Simulation summary

With DFT (PBE), we obtain for the (10-10) surface of wurtzite BeO (P63mc) (4.7 Å film) (remark: doubtful: it includes the strain energy of another functional's geometry) a surface energy γ of 0.9 J/m^2. Calculations on the point defect Sb_Se in Cu2GaAlSe4 (I-4) (sublattice concentration 1/16) with DFT (LDA) yield an a-axis lattice constant of 5.509 angstrom, a c of 11.08 angstrom, an average distance from the dopant site to its 4 nearest neighbors of 2.512 angstrom and a relative change in volume per atom of 1.456 %. With DFT (PBEsol), we obtain for the point defect Cl_Br in RbSn2AsBr2 (P-6m2) (sublattice concentration 1/8) a substitutional energy of -0.2 eV. With PBE+D3(BJ), we obtain for GaAs (110) (slab thickness = 6.1 Å) a calculated direct band gap of 0.976 eV. In the lab, bulk GaAs (zincblende, F-43m) shows a band gap of 1.42 eV (297 K, earlier measurement quoted from literature).